First-principles data

wurtzite cadmium(II) sulfide in P6₃mc, under 2 GPa
functional: HSE06@PBE
calculated bandgap energy: 2.2 eV
lab value: CdS (P63mc) at ambient pressure: band gap 2.42 eV

rock-salt sodium fluoride
functional: HSE06 hybrid DFT
calculated bandgap energy: 8.4 eV
lab value: band gap 11.5 eV (approximate)

rutile stannic oxide
functional: HSE06+D3(BJ)
calculated bandgap energy: 2.7 eV
lab value: band gap 3.7 eV (rutile, 0 K)

CuLuS₂ in P3m1
functional: DFT (PBE)
calculated bandgap energy: 1.3 eV